1. Mg<sub>2</sub>O<sub>3</sub>Zn (P4/nmm, no. 129), uniaxial strain ∥ [100]: +3%: r²SCAN E<sub>strain</sub> 6.984 meV/atom, uniaxial stress (tension positive) 7.937 GPa
2. B<sub>2</sub>NP (Pmn2<sub>1</sub>, no. 31): r²SCAN computed minimum direct band gap 0.957 eV
3. ZrNi2Cu (P4/mmm): HSE06 (remark: doubtful: it includes the strain energy of another functional's geometry) ΔE<sub>f</sub> -0.2 eV atom⁻¹
4. ordered Pt<sub>5</sub>In<sub>0.5</sub>Ga<sub>0.5</sub> (C2/m, no. 12): OFR2 mean density of states in a window of roughly ±0.4 eV centred on E<sub>F</sub> 0.817 states/eV per atom, alloy formation enthalpy from the Cmmm parent compounds Pt<sub>5</sub>In and Pt<sub>5</sub>Ga 7.368 meV/atom
5. BaI<sub>6</sub>KRbSn (R3, no. 146): r²SCAN V/N 50 Å³ per atom
6. AuCoIn<sub>3</sub> (P3m1, no. 156), pressure: 9 GPa: r²SCAN intrinsic resistivity at 300 K 8 μΩ-cm
7. GaNZr<sub>2</sub> (P6<sub>3</sub>/mmc, no. 194), in the Ti<sub>2</sub>GaN lattice: PBEsol phonon resistivity ρ<sub>ph</sub> perpendicular to c at T = 300 K 18.91 μΩ-cm, c-axis ρ<sub>e</sub>-ph at 300 K 17.13 μΩ-cm, electron-phonon mass enhancement parameter λ 0.283, electronic mean free path ℓ at 300 K 10.04 nm
8. NbTi4Mo (P3m1): PET-OMat-S (machine-learned potential) lowest zone-center optical phonon frequency (negative if imaginary) 75.56 cm⁻¹
9. Ag2TaAsO6 (P-1): r²SCAN lowest zone-center optical phonon frequency (negative if imaginary) 31.59 cm⁻¹, mean high-frequency relative permittivity 3.991, zero-frequency electronic refractive index (directional average) 1.998
10. Ca<sub>2</sub>SiO<sub>4</sub> (calcium orthosilicate) (P2<sub>1</sub>/m, no. 11): r²SCAN V/N 13 Å³ per atom [measured: Ca2SiO4 (P21/c): volume = 12.38 Å³/atom (diffraction)]
11. MgScSe<sub>2</sub> (R-3m, no. 166): PET-OMat-S (machine-learned potential) Hill shear modulus 38.72 GPa, polycrystalline Young's modulus (Hill) 97.80 GPa, stiffness matrix element C11 116.3 GPa, stiffness matrix element C12 41.35 GPa, stiffness matrix element C13 46.90 GPa, stiffness matrix element C33 115.5 GPa
12. tetragonal silver gallium disulfide, uniaxial strain ∥ [001]: +1.5%: WC V/N 21 Å³ per atom [measured: unstrained AgGaS2 (I-42d): volume = 21.15 Å³/atom (diffraction)]